DFT results

Q: What does PBEsol give for rock-salt MgSe (+1.2% biaxial strain in the (111) plane)?
A: The calculated Eg^dir is 2.279 eV.
In experiments on unstrained MgSe (zincblende, F-43m), the band gap is 4.0 eV.

Q: What does LDA give for VBiN2F2 (Cmmm, No. 65)?
A: The volume is 13 A^3/atom.

Task: estimate the HSE06@PBE result for Zn2CdS2Se (P3m1, No. 156).
Answer: calculated electronic band gap 2.3 eV

Q: What does MS2 give for ZrSiO4 (P-4m2, No. 115) (remark: doubtful: it includes the strain energy of another functional's geometry)?
A: The E_form is -2.7 eV per atom.
Measurements on ZrSiO4 (I41/amd) find a formation enthalpy of -2035 kJ/mol, or -3.516 eV/atom (powder, 298 K, oxide melt solution calorimetry).

Task: estimate the r2SCAN result for Sn2HfPb3O9 (Cmmm, No. 65) (on the lattice of Pb3HfTi2O9) (remark: doubtful).
Answer: hole effective mass (harmonic mean over directions) 0.558 m₀

Task: estimate the r2SCAN result for Al3NPAs (Imm2, No. 44) (remark: doubtful).
Answer: hole effective mass (harmonic mean over directions) 0.371 m₀

Task: estimate the PBEsol result for PbSrCl4 (R-3m, No. 166).
Answer: average high-frequency dielectric constant 3.751, isotropically averaged refractive index n(λ → ∞) 1.937 and birefringence (ne − no) -0.015

Q: What does PBEsol give for MoBaS3 (P6_3/mmc, No. 194) (+0.8% biaxial strain in the (11-20) plane)?
A: The electronic density of states near the Fermi level (within about 0.2 eV) is 0.405 states/eV per atom, the degree of spin polarisation around EF is 65.05 %, the maximum spin magnetic moment on a single atom is 1.031 μB, the strain energy per atom is 0.921 meV/atom and the mean in-plane normal stress in the tension-positive convention is 0.965 GPa.